rhombohedral ordered Si0.5Ge0.5 in R-3m, #166, ε = +2% along [11-20], all other strain components zero by PBEsol (remark: without LO-TO splitting) => maximum zone-center phonon frequency (no LO-TO splitting) 461 cm⁻¹; vs observed: Si0.5Ge0.5 (diamond-type random alloy, Fd-3m): highest zone-centre phonon 490 cm⁻¹ (film, 300 K, Raman scattering)
tetragonal Pb2SnPr2 in P4/mbm, #127 by PET-OMat-S (machine-learned potential) (remark: without LO-TO splitting) => maximum zone-center phonon frequency (no LO-TO splitting) 140 cm⁻¹
rhombohedral Co4PdPt in R-3m, #166 by EAM (force field) (remark: without LO-TO splitting) => maximum zone-center phonon frequency (no LO-TO splitting) 272 cm⁻¹
zinc-blende CdSe in F-43m, at 8 GPa by PBEsol+D3(BJ) (remark: without LO-TO splitting) => maximum zone-center phonon frequency (no LO-TO splitting) 225 cm⁻¹; vs observed: CdSe (zincblende, F-43m) at ambient pressure: zone-centre TO phonon 169 cm⁻¹ (300 K)
calcite-type InBO3 in R-3c by PBE (remark: without LO-TO splitting) => maximum zone-center phonon frequency (no LO-TO splitting) 1195 cm⁻¹
orthorhombic TiSiO4 in Cmmm, #65 by PBEsol (remark: without LO-TO splitting) => maximum zone-center phonon frequency (no LO-TO splitting) 849 cm⁻¹
trigonal ordered Ge0.25Si0.75 in P3m1, #156, +2% biaxial strain in (10-10), no Poisson relaxation by GFN1-xTB (tight binding) (remark: without LO-TO splitting) => maximum zone-center phonon frequency (no LO-TO splitting) 416 cm⁻¹; vs observed: Ge0.25Si0.75 (diamond-type random alloy, Fd-3m): highest zone-centre phonon 502 cm⁻¹ (film, 300 K, Raman scattering)
triclinic H12CuSiN2O6 in P-1, #2 by SevenNet-0+D3(BJ) (machine-learned potential) (remark: without LO-TO splitting) => maximum zone-center phonon frequency (no LO-TO splitting) 3438 cm⁻¹
Ge7C in P3m1 by GFN1-xTB (tight binding) (remark: without LO-TO splitting) => maximum zone-center phonon frequency (no LO-TO splitting) 510 cm⁻¹
trigonal Al10NiW in P312, #149 by PET-OMat-S (machine-learned potential) (remark: without LO-TO splitting) => maximum zone-center phonon frequency (no LO-TO splitting) 392 cm⁻¹
Ga4TeSe2S in R3m by LDA (remark: without LO-TO splitting) => maximum zone-center phonon frequency (no LO-TO splitting) 318 cm⁻¹
cubic Co3W in Pm-3m, #221 by PBEsol (remark: without LO-TO splitting) => maximum zone-center phonon frequency (no LO-TO splitting) 266 cm⁻¹
cubic GaAs in F-43m, #216, with the lattice vectors of GaP by SevenNet-l3i5 (machine-learned potential) (remark: without LO-TO splitting) => maximum zone-center phonon frequency (no LO-TO splitting) 261 cm⁻¹; vs observed: unstrained GaAs (F-43m): highest zone-centre phonon 269 cm⁻¹ (far-infrared ellipsometry)
tetragonal NbScC2 in P4/mmm, #123 by PBE (remark: without LO-TO splitting) => maximum zone-center phonon frequency (no LO-TO splitting) 604 cm⁻¹
rhombohedral InNaO2 in R-3m, #166 by LDA (remark: without LO-TO splitting) => maximum zone-center phonon frequency (no LO-TO splitting) 549 cm⁻¹
Zn4SeS3 in P-43m, at 10 GPa by PBEsol (remark: without LO-TO splitting) => maximum zone-center phonon frequency (no LO-TO splitting) 365 cm⁻¹